## TbRu2B2 (space group I4/mmm)
DFT (PBEsol) results
remark: without LO-TO splitting
highest phonon wavenumber at q = 0 (without LO–TO splitting): 564 cm⁻¹

## Rh2Cu3 (space group R-3m), +1.5% biaxial strain in the (0001) plane
r2SCAN meta-GGA results
lowest q = 0 optical phonon frequency ν_opt (minus sign if imaginary): 72.00 cm⁻¹

## delafossite ScCuO2 (space group R-3m)
N12 results
computed band gap: 2.46 eV
measured: optical gap 3.88 eV (3-layer polytype, powder, UV-vis absorption spectra)

## cubic SnTi3 (space group Pm-3m)
r2SCAN meta-GGA results
cell volume per atom: 17.9 A^3/atom

## Mn2InGa (space group P4/mmm)
HISS results
computed band gap: 0.00 eV

## AuZn2Ge (space group P63/mmc)
DFT (PBEsol) results
E_f: 0.09 eV per atom

## tetragonal SnCo2LaSi (space group I4mm)
r2SCAN meta-GGA results
E_f: -0.44 eV per atom

## orthorhombic Li2Na2Cs4TeSe3 (space group Fmm2), at a pressure of 4.5 GPa
HSE06 hybrid DFT results
remark: without LO-TO splitting
highest phonon wavenumber at q = 0 (without LO–TO splitting): 334 cm⁻¹

## tetragonal CuAuPd2 (space group P4/mmm)
r2SCAN meta-GGA results
resistivity ρ at 300 K: 3.1 uOhm cm

## cubic CaF2 (space group Fm-3m), +3% biaxial strain parallel to (110)
r2SCAN+D3(BJ) results
cell volume per atom: 13.7 A^3/atom
measured: unstrained CaF2 (Fm-3m): volume 13.59 Å³/atom (diffraction)

## rhombohedral HfSrO3 (space group R-3), +1% biaxial strain parallel to (0001)
PET-OMAD-S (machine-learned potential) results
cell volume per atom: 14.6 A^3/atom

## tetragonal In2AuAgS4 (space group I-4)
WC results
cell volume per atom: 23.8 A^3/atom

## rhombohedral SiP (space group R-3m)
SevenNet-l3i5+D3(BJ) (machine-learned potential) results
lowest q = 0 optical phonon frequency ν_opt (minus sign if imaginary): 84.01 cm⁻¹

## trigonal CdAl (space group P-3m1), (4,4) superlattice
HSE06 hybrid DFT results
computed band gap: 0.00 eV

## cubic GaSr3O (space group Pm-3m)
DFT-LDA results
lowest q = 0 optical phonon frequency ν_opt (minus sign if imaginary): 71.41 cm⁻¹

## cubic IrRbK2H6 (space group Fm-3m)
r2SCAN+D3(BJ)-ATM results
average electron effective mass: 0.48 m_e